{"formula": "cubic MgZnGa₄O₈", "sg": "F4̄3m", "case": "+2.4% biaxial strain in the (110) plane, other dimensions held", "xc": "PBE", "mean electron mass [m_e]": 0.23}
{"formula": "full-Heusler Co₂FeSi", "xc": "r2SCAN", "remark": "doubtful", "volume [Å³/atom]": 11}
{"formula": "Sr2CoWS6", "sg": "Fm-3m", "case": "at 8 GPa", "xc": "rVV10", "remark": "doubtful", "density of states within about 0.2 eV of the Fermi level [states/eV per atom]": 0.325, "spin polarisation near the Fermi level [%]": 36.47}
{"formula": "WS₂", "case": "ultrathin sheet, -1% biaxial strain in its plane", "xc": "PBE", "ionization energy [eV]": 5.7}
{"formula": "orthorhombic NbTi₃Si₂Ge₂", "sg": "Pmmm", "xc": "LDA", "density of states within about 0.2 eV of the Fermi level [states/eV per atom]": 0.615}
{"formula": "trigonal Ga₅Al₃P₃As₅", "sg": "P3m1", "xc": "PET-OMAD-S (machine-learned potential)", "bulk modulus [GPa]": 69}
{"formula": "monoclinic MnZnS₂", "sg": "Cm", "xc": "PBEsol", "remark": "doubtful", "mean electron mass [m_e]": 1.18}
{"formula": "trigonal Na₂BaMgP₂O₈", "sg": "P3̄", "case": "-1.5% biaxial strain in the (0001) plane", "xc": "HSE06@PBE", "calculated band gap [eV]": 6.9}
{"formula": "rhombohedral Zn₂AsBr", "sg": "R3m", "case": "+1.5% shear strain between [0001] and [1-100]", "xc": "PET-OMat-S (machine-learned potential)", "remark": "doubtful: it relaxed to a cell whose proportions differ from the given one's by over 8%; without LO-TO splitting", "top optical phonon [cm-1]": 255}
{"formula": "tetragonal SrSnZr₂O₆", "sg": "P4/mmm", "xc": "SevenNet-l3i5 (machine-learned potential)", "energy of formation [eV/atom]": -2.7}
{"formula": "hexagonal TaMoN₂", "sg": "P6₃/mmc", "xc": "rSCAN", "energy of formation [eV/atom]": -0.8}
{"formula": "tetragonal LiAlTe₂", "sg": "I4̄2d", "experimental value": "a = 6.351, c = 11.691 Å", "xc": "r2SCAN", "density [g/cm³]": 3.986, "mean distance to the nearest neighbour [Å]": 2.664, "lattice constant a [Å]": 6.380, "lattice constant c [Å]": 11.84, "mean distance from the Al site to its 4 nearest neighbours [Å]": 2.628}
{"formula": "wurtzite InSb", "case": "+2% biaxial strain in the (10-10) plane", "experimental value": "InSb (P63mc): a = 4.571, c = 7.522 Å (nanostructure, X-ray diffraction); unstrained InSb (zincblende, F-43m): density = 5780 kg/m³, or 5.78 g/cm³ (298 K)", "xc": "PBE", "lattice constant c [Å]": 7.854, "density [g/cm³]": 5.239, "mean distance to the nearest neighbour [Å]": 2.879, "shortest distance from Sb to its first shell of neighbours [Å]": 2.879, "longest distance from Sb to its first shell of neighbours [Å]": 2.922, "strain normal to the (10-10) plane [%]": -1.316}
{"formula": "tetragonal Fe₇CoMnNi₅", "sg": "P4mm", "xc": "PET-OMat-S (machine-learned potential)", "remark": "without LO-TO splitting", "top optical phonon [cm-1]": 283}
{"formula": "delta-VN", "xc": "PET-OMat-S (machine-learned potential)", "remark": "without LO-TO splitting", "top optical phonon [cm-1]": 350}
{"formula": "orthorhombic Co₃Pd₃In₂Bi₂", "sg": "Pmm2", "case": "on the lattice of Co3Ag3In2Bi2", "xc": "r2SCAN", "net moment [μB/atom]": 0.4}